[PET-MAD-S 1.6 (machine-learned potential)] AsBiPbSn (R3m): formation energy from the elements = 0.17 eV atom⁻¹
[r²SCAN0] O5Ta2 (Cmmm), (001)-plane biaxial strain: +0.75%: theoretical band gap = 4.64 eV [measured: unstrained O5Ta2 (phase not stated): band gap 3.9 eV]
[DFT (PBE)] MoS4Zr, two-dimensional structure, biaxially strained in plane by +1%: VBM depth below vacuum = 6.22 eV
[DFT (PBEsol)] CoLiOSe (R3m), at a pressure of 3 GPa: lowest zone-center optical phonon frequency (negative if imaginary) = 193.2 cm⁻¹
[DFT (PBEsol)] Cu4LaNi (Cmmm): longest Cu bond length in the first coordination shell = 2.542 Å
[HSEsol] NaO (P4_2/mmc): theoretical band gap = 0.00 eV
[DFT (PBE)] Se3TeZn4 (P-43m): formation energy from the elements = -0.63 eV atom⁻¹
[EAM (force field)] AgAl2Cu (P-6m2) (remark: doubtful: it relaxed to a cell whose proportions differ from the given one's by over 8%): V/N = 15.6 Å³/atom
[DFT (PBE)] Bi2FeO6Ru (R3), uniaxial [0001] strain of -0.8%: unit-cell parameter a = 5.671 Å, c lattice constant = 13.78 Å, ρ = 8.707 g/cm³, ⟨dNN⟩ = 2.089 Å, minimum distance from Ru to its nearest neighbors = 2.048 Å, longest Ru bond length in the first coordination shell = 2.057 Å
[GFN1-xTB (tight binding)] Ga6P3As2Sb (Cm): incompressibility = 62 GPa
[DFT (PBEsol)] Ga4S3Se (P3m1) (remark: doubtful): electron band mass = 0.17 mₑ
[DFT (PBEsol)] GaIn3O6 (R3): theoretical lowest direct band-gap energy E_dir = 1.449 eV
[MACE-MPA-0 (machine-learned potential)] BiFe2LaO6 (R3): Voigt–Reuss–Hill shear modulus = 56.99 GPa, Young's modulus E in the Hill approximation = 147.1 GPa, elastic constant C11 = 238.7 GPa, elastic constant C12 = 121.6 GPa, elastic constant C13 = 58.91 GPa, elastic constant C33 = 150.9 GPa
[DFT (PBEsol)] Cd3Ge3Ni4 (P2/m), at a pressure of 15 GPa: V/N = 13.9 Å³/atom
[DFT (PBE)] α-cristobalite O2Si, uniaxial [110] strain of -1%: theoretical lowest direct band-gap energy E_dir = 5.477 eV [measured: unstrained O2Si (P42/mnm): optical gap 8.75 eV (single crystal, 290 K, optical absorption threshold)]
[DFT-LDA] C5Nb3Ta2 (C2/m), using the Ta2Nb3N5 cell parameters: DOS within ~0.2 eV of EF = 0.321 states/eV per atom
[DFT (PBEsol)] Fe2MnPd3 (P2/m), using the MnFe2Ni3 cell parameters: DOS within ~0.2 eV of EF = 0.836 states/eV per atom, electron spin polarization in an energy window around EF = 2.03 %, largest local magnetic moment (spin contribution) = 2.901 μ_B
[DFT-LDA] In5Ga3Se8 (P3m1), +2.4% shear strain between [0001] and [1-100]: energy difference ΔE with respect to the unstrained lattice = 0.439 meV per atom, stress in shear = 0.211 GPa
[DFT (PBE)] Mg4SSeTe2 (R3m): electron band mass = 0.21 mₑ
[MACE-MPA-0 (machine-learned potential)] Au3Be4In (R3) (remark: without LO-TO splitting): top zone-centre optical mode = 364 cm⁻¹
[DFT (PBE)] Al4As4GaP (R3m), (0001)-plane biaxial strain: -1%: V/N = 22.6 Å³/atom
[DFT (r2SCAN)] Ge5Na (P-42_1m), uniaxial [110] strain of +2%: V/N = 20.9 Å³/atom
[PET-OMat-S+D3(BJ) (machine-learned potential)] Al2AsP (Pm), uniaxial [010] strain of -0.8%: energy difference ΔE with respect to the unstrained lattice = 0.490 meV per atom, uniaxial stress (tension positive) = -0.929 GPa
[DFT (PBEsol)] FeNi2Pt2 (Imm2): total magnetic moment per atom = 0.97 μ_B/atom